(11-20) trigonal InAuNiSn surface (space group P3m1), film 4.1 angstroms in thickness by r2SCAN => calculated bandgap 0.00 eV
orthorhombic Cs2LiVS4 (space group Fddd) by HSEsol => calculated bandgap 2.58 eV
(001) cubic BaPtSi surface (space group P213), film 13.3 angstroms in thickness by PBEsol => mean NN distance 2.592 Å, film thickness t from the outermost nuclear positions 11.80 Å, shortest nearest-neighbor distance 2.301 Å
zinc blende indium phosphide by HSE06@PBE => calculated bandgap 1.36 eV; vs experiment: band gap = 1.42 eV (zincblende)
In3AsSb2 (space group P3m1), (11-20) surface, 6.8 Å film by revPBE => E_vac − E_VBM 4.48 eV
zinc blende SiGe (space group F-43m) by PBEsol => cell volume per atom 21.5 Å3/atom
IrPtSi2 (space group P21/m), (001) surface, 6.0 Å film by PBEsol => density of states N(E) averaged over approximately E_F ± 0.2 eV 0.369 states/eV per atom
orthorhombic BiSbS2I2 (space group Pmc21), atomically thin sheet, 2-layer stack by PBEsol+D3(BJ) => energy of cleavage 1.08 J m-2